high-temperature V3O5 in C2/c | r²SCAN | largest local moment: 1.42 Bohr magnetons | saturation magnetization: 0.72 T | absolute value of the spin polarization at E$_F$: 100 % | E(lowest non-FM order) − E(FM): 43 meV per magnetic atom; vs expt.: V3O5 (P2/c): ordered moment 0.67 μB (for V, 1.5 K, neutron powder diffraction)
Ni(OH)Cl in R3m, rhombohedral | PBE | largest local moment: 1.50 Bohr magnetons | saturation magnetization: 0.00 T | E(lowest non-FM order) − E(FM): -9 meV per magnetic atom
Ag$_2$ReI$_2$Cl$_4$ in I4/mmm, tetragonal | r2SCAN+rVV10 | largest local moment: 1.59 Bohr magnetons | saturation magnetization: 0.00 T | absolute value of the spin polarization at E$_F$: 0.0 % | E(lowest non-FM order) − E(FM): -60 meV per magnetic atom
EuRh$_2$Si$_2$ in I4/mmm, tetragonal | PBE | largest local moment: 6.64 Bohr magnetons | saturation magnetization: 0.93 T | absolute value of the spin polarization at E$_F$: 42 % | E(lowest non-FM order) − E(FM): 3 meV per magnetic atom; vs expt.: saturation moment per atom 1.4 μB (tetragonal, single crystal, in a saturating field, SQUID magnetisation)
CsFeTiO$_4$ in C2, monoclinic | r2SCAN+U | largest local moment: 3.70 Bohr magnetons | saturation magnetization: 0.00 T | E(lowest non-FM order) − E(FM): -119 meV per magnetic atom
Rb$_2$ZnPdF$_6$ in Fm$\bar{3}$m, cubic | r²SCAN | largest local moment: 1.40 Bohr magnetons | saturation magnetization: 0.00 T | E(lowest non-FM order) − E(FM): -23 meV per magnetic atom
NiAlS$_2$ in Cmmm, orthorhombic | r²SCAN | largest local moment: 0.89 Bohr magnetons | saturation magnetization: 0.00 T | E(lowest non-FM order) − E(FM): -11 meV per magnetic atom
Mn$_2$VF$_6$ in C2/m, monoclinic | r2SCAN+U | largest local moment: 4.28 Bohr magnetons | saturation magnetization: 0.00 T | E(lowest non-FM order) − E(FM): -10 meV per magnetic atom
MgMnTc$_2$O$_6$ in R3, rhombohedral | r2SCAN+U (remark: the magnetic order is undecided) | largest local moment: 4.07 Bohr magnetons | saturation magnetization: 0.00 T | E(lowest non-FM order) − E(FM): -132 meV per magnetic atom
Na$_2$CuP$_4$O$_{12}$ in C2/c, monoclinic | r²SCAN (remark: the magnetic order is undecided) | largest local moment: 0.74 Bohr magnetons | saturation magnetization: 0.05 T | E(lowest non-FM order) − E(FM): 0.0 meV per magnetic atom
TiCr$_2$H$_6$ in Immm, orthorhombic | r²SCAN | largest local moment: 2.31 Bohr magnetons | saturation magnetization: 0.99 T | absolute value of the spin polarization at E$_F$: 7 % | E(lowest non-FM order) − E(FM): 30 meV per magnetic atom
CuMnOF$_2$ in P1, triclinic | r2SCAN+rVV10 | largest local moment: 3.95 Bohr magnetons | saturation magnetization: 0.75 T | E(lowest non-FM order) − E(FM): 8 meV per magnetic atom
Sr$_2$TaO$_4$ in I4/mmm, tetragonal | r²SCAN | largest local moment: 0.22 Bohr magnetons | saturation magnetization: 0.00 T | absolute value of the spin polarization at E$_F$: 0.0 % | E(lowest non-FM order) − E(FM): -15 meV per magnetic atom
CoTa2O6 in Fddd | r2SCAN+U | largest local moment: 2.60 Bohr magnetons | saturation magnetization: 0.00 T | E(lowest non-FM order) − E(FM): -1 meV per magnetic atom
Cs2Co3Se4 in Ibam | r²SCAN | largest local moment: 2.31 Bohr magnetons | saturation magnetization: 0.00 T | E(lowest non-FM order) − E(FM): -146 meV per magnetic atom
Pu$_3$Ru$_2$Ag in P4/mmm, tetragonal | PBE | largest local moment: 5.42 Bohr magnetons | saturation magnetization: 0.81 T | absolute value of the spin polarization at E$_F$: 60 % | E(lowest non-FM order) − E(FM): -2 meV per magnetic atom
GdTa2Ge in Cmcm | r²SCAN | largest local moment: 7.27 Bohr magnetons | saturation magnetization: 1.09 T | absolute value of the spin polarization at E$_F$: 0.0 % | E(lowest non-FM order) − E(FM): 1 meV per magnetic atom
FeSc2CrN4 in C2 | r2SCAN+rVV10 | largest local moment: 3.59 Bohr magnetons | saturation magnetization: 0.00 T | E(lowest non-FM order) − E(FM): -105 meV per magnetic atom
LuMnAl in P4/nmm, tetragonal | r²SCAN | largest local moment: 3.71 Bohr magnetons | saturation magnetization: 0.00 T | absolute value of the spin polarization at E$_F$: 0.0 % | E(lowest non-FM order) − E(FM): -117.9 meV per magnetic atom
FeCo3B in Cmcm | PBE | largest local moment: 2.60 Bohr magnetons | saturation magnetization: 1.40 T | absolute value of the spin polarization at E$_F$: 50 % | E(lowest non-FM order) − E(FM): 62 meV per magnetic atom; vs expt.: FeCo3B (phase not stated): saturation magnetisation 1.14 T (298 K)
Ag$_2$CuMnO$_4$ in C2, monoclinic | PBE | largest local moment: 2.29 Bohr magnetons | saturation magnetization: 0.23 T | E(lowest non-FM order) − E(FM): 65 meV per magnetic atom
ThCo$_3$ in R$\bar{3}$m, rhombohedral | r²SCAN (remark: the magnetic order is undecided) | largest local moment: 1.50 Bohr magnetons | absolute value of the spin polarization at E$_F$: 44 %
CsFeO$_2$ in I$\bar{4}$2d, tetragonal | PBE+U | largest local moment: 3.56 Bohr magnetons | saturation magnetization: 0.00 T | E(lowest non-FM order) − E(FM): -393 meV per magnetic atom; vs expt.: CsFeO2 (Pbca): ordered moment 3.9 μB (for Fe, neutron powder diffraction)
Ni16N3 in R-3m | r²SCAN | largest local moment: 0.90 Bohr magnetons | saturation magnetization: 0.40 T | absolute value of the spin polarization at E$_F$: 37 % | E(lowest non-FM order) − E(FM): 5 meV per magnetic atom
cubic perovskite rubidium cobalt fluoride | r2SCAN+U | largest local moment: 2.64 Bohr magnetons | saturation magnetization: 0.00 T | E(lowest non-FM order) − E(FM): -44 meV per magnetic atom; vs expt.: RbCoF3 (phase not stated): ordered moment 3 μB (for Co, 4.2 K)
copper cobaltite (CuCo$_2$O$_4$) in I4$_1$/amd, tetragonal | r²SCAN | largest local moment: 0.52 Bohr magnetons | saturation magnetization: 0.00 T | E(lowest non-FM order) − E(FM): -9 meV per magnetic atom
CoVF$_9$ in P1, triclinic | r2SCAN+U | largest local moment: 3.21 Bohr magnetons | saturation magnetization: 0.00 T | E(lowest non-FM order) − E(FM): -1 meV per magnetic atom
InTi$_2$Cl$_6$ in C2/m, monoclinic | r2SCAN+U+rVV10 (remark: the magnetic order is undecided) | largest local moment: 1.19 Bohr magnetons | saturation magnetization: 0.00 T | E(lowest non-FM order) − E(FM): 0.0 meV per magnetic atom
Sr2Mn2O5 in Pbam | PBE | largest local moment: 2.90 Bohr magnetons | saturation magnetization: 0.00 T | E(lowest non-FM order) − E(FM): -124 meV per magnetic atom; vs expt.: ordered moment 3.44 μB (for Mn, 20 K, neutron powder diffraction)
Heusler Fe$_2$VSi | r²SCAN | largest local moment: 1.45 Bohr magnetons | saturation magnetization: 0.00 T | absolute value of the spin polarization at E$_F$: 0.0 % | E(lowest non-FM order) − E(FM): -88 meV per magnetic atom
YCoSn in Pnma, orthorhombic | PBEsol (remark: the magnetic order is undecided) | largest local moment: 0.42 Bohr magnetons | saturation magnetization: 0.00 T | absolute value of the spin polarization at E$_F$: 0.0 % | E(lowest non-FM order) − E(FM): -3 meV per magnetic atom
Li5Cr9O14 in Pm | r2SCAN+U (remark: the magnetic order is undecided) | largest local moment: 2.97 Bohr magnetons | saturation magnetization: 0.13 T | absolute value of the spin polarization at E$_F$: 22 % | E(lowest non-FM order) − E(FM): -96 meV per magnetic atom